Crystal  Space group  Case  Functional  Remark  Computed smallest direct gap [eV]  lab value
SiGe  P3m1  +1.5% biaxial strain in the (0001) plane  WC  -  0.618  -
NbOBrI  -  sheet, +3% equibiaxial in-plane strain  rVV10  -  1.015  -
orthorhombic Cs2PbO3  Cmc21  uniaxial strain ∥ [001]: -1%  GGA-PBE  -  1.548  -
TaNbO5  P21/m  +1.6% biaxial strain in the (001) plane  HSE06@PBE  -  4.929  -
monoclinic ordered Sn0.1Si0.4Ge0.5  Cm  -  HSE06@PBE  -  1.094  -
Sn5S3Se7  Cm  +4.5% shear strain between [010] and [100]  HSE06@PBE  -  1.245  -
moganite (silica)  C2/c  -  PBE0@PBE  -  8.622  SiO2 (P42/mnm): optical gap 8.75 eV (single crystal, 290 K, optical absorption threshold)
WZ aluminum arsenide  -  +1.5% biaxial strain parallel to (0001)  PBE0  -  2.963  unstrained AlAs (zincblende, F-43m): smallest direct gap 3.02 eV (300 K)
cubic ordered Sn0.25Si0.75C  P-43m  +1% (111) biaxial strain, out-of-plane dimension fixed  GGA-PBEsol  -  1.698  -
ScInN2  P4/mmm  -  GW (G₀W₀@LDA)  -  1.748  -
monoclinic Hf2TiS3Se3  Cm  +0.75% biaxial strain parallel to (001)  rev-vdW-DF2  doubtful: the gap is so narrow that the bands may be crossed or inverted  0.250  -
orthorhombic ordered CsBaCl1.5Br1.5  Pmm2  constrained to the Cs2Pb2Cl3Br3 lattice  HSE06@PBE  -  5.415  -
monoclinic Cd6SSe5  Cm  -  HSE06@PBE  -  1.376  -
SnSiO4  Cmmm  -  HSEsol  -  3.535  -
orthorhombic ordered Ge0.5Si0.5O2  Fmmm  P = 6 GPa  HSE06@PBE  -  6.010  -
2H-tungsten diselenide  -  -1.5% biaxial strain parallel to (0001)  rev-vdW-DF2  -  1.706  unstrained WSe2 (P63/mmc): smallest direct gap 1.62 eV (spectroscopic ellipsometry)
HfSeTe  -  sheet  HSE06 hybrid DFT  -  1.376  -
KBiTe2  R-3m  +1.6% biaxial strain in the (0001) plane  DFT-LDA  -  1.032  -
antimony trisulfide  -  sheet  SCAN  -  1.589  -
tetragonal ordered W0.5Mo0.5O3  P4mm  -2.4% biaxial strain parallel to (001)  r2SCAN meta-GGA  -  0.464  -
orthorhombic ordered Ba0.5Sr0.5Zr0.5Ti0.5O3  Pmm2  uniaxial strain ∥ [001]: -1.5%  vdW-DF-C09  -  2.464  -
1T-hafnium diselenide  -  -  rSCAN  -  1.667  smallest direct gap 2.02 eV (1T, reflectivity)
monoclinic Cd5HgS6  Cm  -  GGA-PBE  -  0.738  -
tetragonal ordered Sr0.5Ca0.5TiO3  I-42m  -3.6% (001) biaxial strain, out-of-plane dimension fixed  HSE06 hybrid DFT  -  3.897  -